compound & symmetry & system & functional & remark & result & experimental value \\
\hline
BaSrIn & - & (110) film, about 14 Å thick & HISS & - & density of electronic states g(E) within roughly 0.2 eV on either side of the Fermi level 1.285 states/eV per atom & - \\
Cd5HgSeTe5 & P3m1, #156 & Sb-for-Hg substitution, 1 out of 4 & DFT (LDA) & doubtful: the moment doesn't fit the electron count, so bands are partly filled on this k-mesh & M_tot per cell 0.556 μB; max. atomic spin moment ms 0.374 μB & - \\
tantalum copper germanide TaCuGe & Pnma, #62 & - & DFT-r2SCAN & - & average volume per atom 14.6 Å³/atom & - \\
Hg4TeSO8 & P2 & sheet, 2 layers & rev-vdW-DF2 & - & energy of cleavage 0.71 J/m2 & - \\
WMo9Ge6 & C2 & neutral W-on-Ge antisite (next to 9 Mo and 1 W), 32-atom cell, from the pure elements & DFT-r2SCAN & - & formation energy E_f 1.14 eV & - \\
La-Pt-Sn compound LaPt3Sn & P2, #3 & Bi-for-Sn substitution, 1 out of 6 & DFT-HSE06 & doubtful: it includes the strain energy of another functional's geometry & substitution energy 0.88 eV & - \\
Ca2NH & Fd-3m, #227 & - & PET-OMAD-S (machine-learned potential) & - & average volume per atom 15.5 Å³/atom & volume = 16.28 Å³/atom (293 K, diffraction) \\
CsVS2O8 & P-3, #147 & neutral H interstitial defect, supercell size: 36 atoms & DFT-r2SCAN & - & theoretical largest gap near EF 2.109 eV; theoretical E_gap (HOMO-LUMO) 0.023 eV & - \\
Ti2AlC MAX phase & - & vanadium-for-Al substitution, 1 out of 8 & optB88-vdW & - & density of electronic states g(E) within roughly 0.4 eV on either side of the Fermi level 0.543 states/eV per atom; spin polarisation near the Fermi level 6.01 %; M_tot per cell 2.645 μB; max. atomic spin moment ms 1.758 μB & - \\
Ca-Rh-Ga compound CaRh3Ga2 & P6/mmm, #191 & - & DFT-PBEsol & - & density of electronic states g(E) within roughly 0.4 eV on either side of the Fermi level 0.598 states/eV per atom & - \\
Cu3SbSe4 & P-43m, #215 & As-for-Sb substitution, 1 out of 4 & DFT-PBEsol & - & density of electronic states g(E) within roughly 0.4 eV on either side of the Fermi level 0.456 states/eV per atom & - \\
Li3Ca3Zn5Sn & Imm2 & - & DFT-r2SCAN & - & average volume per atom 21.0 Å³/atom & - \\
Ca-Pt-Al compound CaPtAl & P-62m, #189 & (10-10) surface, film thickness 17.8 Å & vdW-DF-C09 & - & theoretical VBM–CBM gap 0.00 eV & - \\
cesium copper zinc selenide CsCuZnSe2 & Cmme, #67 & S-for-Se substitution, 12.5% S substitution & evGW@r2SCAN & doubtful: the step to a band edge, which was taken from another method's bands, may not hold here & theoretical largest gap near EF 3.480 eV; theoretical E_gap (HOMO-LUMO) 3.480 eV & - \\
ThP2S6 & P42/m, #84 & (101) surface, film thickness 11.3 Å & DFT-r2SCAN & - & theoretical VBM–CBM gap 2.37 eV & - \\
Y-Zn-Sn compound YZnSn2 & P4/nmm, #129 & (100) surface, film thickness 6.5 Å & OFR2 & - & theoretical VBM–CBM gap 0.00 eV & - \\
L12 YbTl3 & - & (111) surface, film thickness 5.4 Å & HSEsol & doubtful & density of electronic states g(E) within roughly 0.2 eV on either side of the Fermi level 0.392 states/eV per atom & - \\
lithium tantalum oxide Li3TaO4 & C2/m, #12 & neutral Ta monovacancy, 48-atom supercell, referenced to the pure elements & optB88-vdW & doubtful: it includes the strain energy of another functional's geometry & formation energy E_f 15.86 eV & - \\
indium palladium antimonide InPd4Sb3 & - & (010)-oriented slab, thickness t ≈ 11 Å (ordered-cell indices), As substitution at the outermost Sb sites & DFT-HSE06 & - & theoretical VBM–CBM gap 0.00 eV & - \\
Ta-W-Co compound Ta6W5Co & Immm, #71 & - & PET-OMat-S (machine-learned potential) & - & Debye characteristic temperature from elastic data 285.7 K & - \\
La2SeS3 & Pc, #7 & - & DFT-r2SCAN & - & formation energy -2.13 eV atom⁻¹ & - \\
Sc3SiC & Pm-3m, #221 & neutral C antisite on the Si site, supercell size: 35 atoms & optB88-vdW & - & density of electronic states g(E) within roughly 0.4 eV on either side of the Fermi level 0.527 states/eV per atom & - \\
lithium oxide LiO3 & Imm2, #44 & (010) surface, film thickness 7.5 Å & HISS & doubtful & vacuum work function 7.00 eV & - \\
gold aluminum sulfide AuAlS2 & R-3m, #166 & (11-20) surface, film thickness 12.3 Å & SCAN & - & theoretical Eg^dir 2.211 eV & - \\
magnesium aluminum oxide MgAl2O4 & I41/amd, #141 & Se-for-Mg substitution, 1 out of 4 & DFT-HSE06 & - & theoretical largest gap near EF 3.452 eV; theoretical E_gap (HOMO-LUMO) 3.452 eV & - \\
CoCuAl2 & Fm-3m & (110) surface, 8.2 Å film & DFT-r2SCAN & - & vacuum work function 4.77 eV & - \\
Zn2SnSiP4 & I-4, #82 & - & DFT-HSE06 & - & theoretical largest gap near EF 1.964 eV; theoretical E_gap (HOMO-LUMO) 1.964 eV & - \\
CaPd4Al6 & P-6m2 & neutral Pd interstitial, 33-atom cell & DFT-r2SCAN & - & density of electronic states g(E) within roughly 0.4 eV on either side of the Fermi level 0.307 states/eV per atom & - \\
rubidium lithium tin fluoride RbLiSnF6 & P312, #149 & (11-20) surface, film thickness 8.1 Å & DFT-r2SCAN & - & E_vac − E_CBM 4.03 eV & - \\
Au-Al compound Au3Al2 & R-3m, #166 & neutral native Au interstitial, 35-atom supercell, Au-rich conditions & DFT-r2SCAN & - & formation energy E_f 1.41 eV & - \\
Ru-Cu-Al compound RuCu3Al6 & P3m1, #156 & Pb-for-Al substitution (site 1 of 6), 1 out of 18 & DFT (LDA) & - & density of electronic states g(E) within roughly 0.4 eV on either side of the Fermi level 0.230 states/eV per atom & - \\
cubic perovskite SrSiO3 & - & Mo-for-Sr substitution, 1 out of 7 & DFT-HSE06 & doubtful & theoretical largest gap near EF 2.022 eV & - \\